Calculations on Ruddlesden-Popper Sr2ZrO4 (I4/mmm, tetragonal) with r²SCAN yield a volume of 15.5 A^3/atom.
With r²SCAN+rVV10, we obtain for RbHgSb (P63/mmc) a volume of 36.1 A^3/atom.
With GGA-PBEsol, we obtain for beta-divanadium nitride (P-31m, trigonal) a volume of 10.2 A^3/atom.
Calculations on Ca3Fe2Zr2SiO12 (I4_1/acd, tetragonal) with r²SCAN+U yield a volume of 12.6 A^3/atom.
With r²SCAN, we obtain for Mg7Cd (P-6m2) a volume of 22.0 A^3/atom.
With r²SCAN, we obtain for Ca7CuPt24O48 (Cmmm, orthorhombic) a volume of 11.8 A^3/atom.
Calculations on Ni2CuSi4 (R-3m, rhombohedral) with r²SCAN yield a volume of 13.1 A^3/atom.
With r²SCAN+rVV10, we obtain for OsAl3 (P4_2/mnm, tetragonal) a volume of 17.5 A^3/atom.
In experiments on ZrAl3 (I4/mmm), the volume is 17.34 Å³/atom (diffraction). Calculations on cubic zirconium trialuminide with r²SCAN yield a volume of 17.1 A^3/atom.
Calculations on Ca2La2MgTi3O12 (P1) with r²SCAN yield a volume of 11.7 A^3/atom.
Calculations on AgCr(SO4)2 (C2/m, monoclinic) with r²SCAN yield a volume of 12.4 A^3/atom.
With r²SCAN, we obtain for Tl2Sr3O6 (Pbam, orthorhombic) a volume of 16.0 A^3/atom.
With r²SCAN, we obtain for Ti5Ge2Si2 (Pnma, orthorhombic) (no spin) a volume of 15.5 A^3/atom.
Calculations on CaPt3Si2 (C2/m, monoclinic) with r²SCAN yield a volume of 17.4 A^3/atom.
Calculations on TlThN (P4/nmm) with r²SCAN yield a volume of 23.7 A^3/atom.
With r²SCAN, we obtain for Ba2GeSe (Cmcm, orthorhombic) a volume of 35.6 A^3/atom.